Calculated properties

## ordered Hf0.5Zr0.5GeSi in F222
DFT (PBEsol) results
lattice parameter a: 5.105 angstrom
b-axis lattice constant: 8.711 angstrom
lattice parameter c: 9.005 angstrom
volumetric mass density: 7.815 g/cm3
average nearest-neighbor distance: 2.671 angstrom
mean separation ⟨d⟩ between zirconium and its 10 closest neighbors: 2.838 angstrom

## Ge5Si in Cm
DFT (PBE) results
lattice parameter a: 6.993 angstrom
b-axis lattice constant: 12.12 angstrom
lattice parameter c: 4.042 angstrom

## InGaAs2 in C2
DFT (PBE) results
lattice parameter a: 13.32 angstrom
b-axis lattice constant: 5.959 angstrom
lattice parameter c: 8.466 angstrom
volumetric mass density: 5.220 g/cm3
average nearest-neighbor distance: 2.543 angstrom
β angle of the conventional unit cell: 108.2 degrees

## PdF2-type MgF2
r2SCAN meta-GGA results
lattice parameter a: 4.918 angstrom
volumetric mass density: 3.479 g/cm3
average nearest-neighbor distance: 2.009 angstrom
minimum atomic pair distance r_min: 2.009 angstrom
expt.: MgF2 (tetragonal, P42/mnm): density = 3.13 g/cm³

## Nb2C in P-3m1
DFT (PBE) results
lattice parameter a: 3.131 angstrom
lattice parameter c: 4.981 angstrom
volumetric mass density: 7.766 g/cm3
average nearest-neighbor distance: 2.194 angstrom
minimum atomic pair distance r_min: 2.194 angstrom
expt.: a = 3.122, c = 4.964 Å (Mo2C type), density = 7.85 g/cm³ (Mo2C type, x-ray)

## Mg2CdZnS4 in P3m1
DFT (PBE) results
lattice parameter a: 4.030 angstrom
lattice parameter c: 13.12 angstrom
volumetric mass density: 3.192 g/cm3
average nearest-neighbor distance: 2.438 angstrom
minimum atomic pair distance r_min: 2.356 angstrom

## ordered In0.5Ga0.5Se in P63mc
PBE+D3(BJ) results
lattice parameter a: 3.893 angstrom
lattice parameter c: 16.41 angstrom

## In2GaP2Bi in P3m1, -1% biaxial strain in the (0001) plane, indexed on the ordered cell
DFT (PBEsol) results
lattice parameter a: 4.213 angstrom
lattice parameter c: 10.50 angstrom

## NiTa3Si4 in Pm, substitutional arsenic on the silicon site (next to 2 Ni, 3 Si and 4 Ta), As doping level: 25%
DFT (PBEsol) results
lattice parameter a: 4.962 angstrom
b-axis lattice constant: 3.540 angstrom
lattice parameter c: 7.118 angstrom
doped-site bond distance d_avg, averaged over the 9 nearest neighbours: 2.628 angstrom
volume change per atom: 4.592 %

## PtSnSSe3 in P3m1, substitutional phosphorus on the selenium site (site 1 of 3), 1 out of 12
PBE+D3(BJ) results
lattice parameter a: 3.776 angstrom
lattice parameter c: 10.37 angstrom
doped-site bond distance d_avg, averaged over the 3 nearest neighbours: 2.393 angstrom
volume change per atom: -2.195 %

## 3C-SiC
DFT (PBEsol) results
lattice parameter a: 4.355 angstrom
expt.: a = 4.36 Å (β (cubic))

## β-MoB2, substitutional carbon on the boron site (site 1 of 2), 1 out of 16
DFT (PBEsol) results
lattice parameter a: 2.987 angstrom
lattice parameter c: 20.85 angstrom
doped-site bond distance d_avg, averaged over the 3 nearest neighbours: 1.778 angstrom
volume change per atom: -0.803 %

## HfTaCN in P1, Bi substituting for Hf (site 2 of 3), 1 in 6
DFT (PBEsol) results
lattice parameter a: 3.123 angstrom
b-axis lattice constant: 5.442 angstrom
lattice parameter c: 8.333 angstrom
doped-site bond distance d_avg, averaged over the 6 nearest neighbours: 2.422 angstrom
volume change per atom: 3.292 %

## rock-salt LuS in Fm-3m
DFT (PBEsol) results
lattice parameter a: 5.307 angstrom
volumetric mass density: 9.198 g/cm3
average nearest-neighbor distance: 2.654 angstrom
minimum atomic pair distance r_min: 2.654 angstrom
expt.: a = 5.348 Å (diffraction)

## ordered Sb2S1.5Se1.5 in Pm, substitutional arsenic on the selenium site (site 3 of 6), As doping level: 8.33%
r2SCAN+D3(BJ) results
lattice parameter a: 11.20 angstrom
b-axis lattice constant: 3.905 angstrom
lattice parameter c: 11.87 angstrom
doped-site bond distance d_avg, averaged over the 3 nearest neighbours: 2.703 angstrom
volume change per atom: -0.499 %

## InGaS2 in R3m, Cd substituting for In, 1 in 7
PBE+D3(BJ) results
lattice parameter a: 3.746 angstrom
lattice parameter c: 23.15 angstrom
doped-site bond distance d_avg, averaged over the 4 nearest neighbours: 2.542 angstrom
volume change per atom: -0.990 %